DFT results

ZnRh1.5V0.5O4 in Fd-3m, random solid solution by r2SCAN+U → atomic volume 10.9 Å³ per atom
BaSrNiIr in R3m by r2SCAN+rVV10 → atomic volume 31.7 Å³ per atom
Ba2CaZn2 in P4/mbm by r2SCAN meta-GGA → atomic volume 36.9 Å³ per atom
Ca5BiP2 in I4/mcm by r2SCAN+rVV10 → atomic volume 27.1 Å³ per atom
BaF in I-43m by r2SCAN meta-GGA → atomic volume 34.3 Å³ per atom
BiP4O12 in C2/c by r2SCAN meta-GGA → atomic volume 12.8 Å³ per atom
Sc4CN in C2/m by r2SCAN meta-GGA → atomic volume 16.7 Å³ per atom
monoclinic BiMnO3 in C2/c by B3LYP → atomic volume 13.1 Å³ per atom
kyawthuite (BiSbO4) by revTPSS → atomic volume 13.1 Å³ per atom [lab value: volume = 12.86 Å³/atom (293 K, diffraction)]
A7 Sb by revTPSS → atomic volume 30.3 Å³ per atom [lab value: volume = 30.14 Å³/atom (diffraction)]
delafossite CuFeO2 in R-3m by HSE06+D3 → atomic volume 11.2 Å³ per atom [lab value: volume = 11.41 Å³/atom (diffraction)]
Na4UPu3S8 in R-3m by r2SCAN meta-GGA → atomic volume 23.9 Å³ per atom
Ca2LaPd in Cmcm by r2SCAN meta-GGA → atomic volume 32.5 Å³ per atom
Sr5P3 in P63/mcm by r2SCAN+rVV10 → atomic volume 29.6 Å³ per atom
Ca6SiN2 in C2/m by r2SCAN+rVV10 → atomic volume 25.2 Å³ per atom
BaIrGe in P4/nmm by r2SCAN+rVV10 → atomic volume 28.1 Å³ per atom
Y6IO12 in R-3 by r2SCAN meta-GGA → atomic volume 13.8 Å³ per atom
FeRuAl2 in I4/mmm by r2SCAN meta-GGA → atomic volume 13.1 Å³ per atom
MnRhSbO6 in C2/c by r2SCAN+U → atomic volume 10.9 Å³ per atom
Ca5Bi2As in Pnma by r2SCAN+rVV10 → atomic volume 30.0 Å³ per atom
CsV4S8 in C2 by r2SCAN meta-GGA → atomic volume 25.9 Å³ per atom
ZrIrSn in P-62c by MS2 → atomic volume 18.9 Å³ per atom [lab value: ZrIrSn (P-62m): volume = 18.88 Å³/atom (diffraction)]
DyVO3 in P21/c by r2SCAN+U → atomic volume 11.2 Å³ per atom
CsTlNpF6 in P312 by r2SCAN meta-GGA → atomic volume 25.2 Å³ per atom
InTa6Cl18 in R-3 by r2SCAN meta-GGA → atomic volume 25.0 Å³ per atom
NaTeF6 in P312 by r2SCAN meta-GGA → atomic volume 15.2 Å³ per atom
MgAl1.75V0.25O4 in Fd-3m, random solid solution by r2SCAN+U → atomic volume 9.6 Å³ per atom
La2CuSi2 in C2/m by r2SCAN meta-GGA → atomic volume 23.0 Å³ per atom
Ba4Rh in P2/m by r2SCAN+rVV10 → atomic volume 50.3 Å³ per atom
K8Br4Cl3 in C2/m by r2SCAN+rVV10 → atomic volume 35.3 Å³ per atom
Sr2Ga in Cmcm by r2SCAN meta-GGA → atomic volume 39.6 Å³ per atom
Ba2As in Fm-3m by r2SCAN+rVV10 → atomic volume 39.6 Å³ per atom [lab value: Ba2As (I4/mmm): volume = 38.07 Å³/atom (diffraction)]